DFT results

formula, symmetry, system, method, remark, result, lab value
ordered Ta0.5Nb0.5Ru3, P4/mmm, "+3.6% shear, axes [001] and [110]", PET-OMAD-S (machine-learned potential), -, E_strain 9.377 meV per atom; stress in shear 5.838 GPa, -
Ba2TiSnO6, P4/mmm, at a pressure of 16 GPa, rigid-ion Morse (force field), -, V/N 12.3 Å³/atom, -
SrZrN2, R-3m, -, PBE, -, calculated direct band gap 0.798 eV, -
V2SSe2, P-3m1, at a pressure of 4 GPa, rSCAN, -, calculated band gap 0.00 eV, -
Hg2ZnSSe2, Cm, -, Stillinger-Weber (force field), without LO-TO splitting, top zone-centre optical mode 404 cm⁻¹, -
InB2AlN4, P3m1, -, PBE, -, calculated direct band gap 0.654 eV, -
Sb2Ge3O9, -, two-dimensional structure, LAK, -, CBM depth below vacuum 1.82 eV, -
Ti5RuAlC3, R3m, [0001] axis strained uniaxially by +2%, r2SCAN, -, V/N 12.8 Å³/atom, -
TiMo2SnS8, C2/m, [100] axis strained uniaxially by +2.25%, PBEsol, -, V/N 19.8 Å³/atom, -
TaWSi2, R-3m, -, PBEsol, -, density of states within about 0.2 eV of the Fermi energy 0.736 states/eV per atom; mean magnitude of the group velocity on the Fermi surface 4.621 10⁵ m/s, -
CdHgSSe, R3m, [0001] axis strained uniaxially by -0.5%, HSE06, -, calculated direct band gap 0.463 eV, -
KLiO8I2, R-3m, at 7.5 GPa, LDA, -, calculated direct band gap 1.666 eV, -
Ba2SrZr3O9, P4/mmm, -, SevenNet-l3i5 (machine-learned potential), -, lowest optical phonon frequency at Γ (imaginary shown as negative) -53.17 cm⁻¹, -
ordered In0.75Al0.25Bi, P3m1, -, PBEsol, -, compression modulus 37 GPa, -
HfZrCN, P2/m, [001] axis strained uniaxially by -0.5%, PBEsol, -, density of states within about 0.2 eV of the Fermi energy 0.252 states/eV per atom; E_strain 0.510 meV per atom; uniaxial stress σ (positive in tension) -2.251 GPa, -
GeSi5, P3m1, at 3 GPa, Tersoff (force field), -, V/N 19.8 Å³/atom, -
ordered Sb0.5P1.5Al, P3m1, -, PBE, -, V/N 24.1 Å³/atom, -
Cd3HgZn2S6, P3m1, -, PET-MAD-S 1.6 (machine-learned potential), without LO-TO splitting, top zone-centre optical mode 337 cm⁻¹, -
In2B4N3P3, Amm2, at a pressure of 8 GPa, PBE+D3(BJ), -, V/N 12.8 Å³/atom, -
GeVCO5, P31, -, PBE+U, -, ΔHf -1.71 eV atom⁻¹, -
Nb2O5, P2/m, -, r2SCAN, doubtful: it includes the strain energy of another functional's geometry, energy relative to the I4/mmm phase -136.3 meV per atom, -
Zn6S2Se3Te, Cm, [010] axis strained uniaxially by -1.2%, PBEsol, -, calculated direct band gap 0.990 eV, -
CrNbF6, I4/mmm, biaxially strained by +1.5% in the (001) plane, PBE, -, V/N 18.1 Å³/atom, "unstrained CrNbF6 (I4/mmm): volume = 16.22 Å³/atom (293 K, diffraction)"
Co2NiSn2S2, C2/m, "-2.25% biaxial strain in the (001) plane, other dimensions held", PBE, -, calculated band gap 0.00 eV, -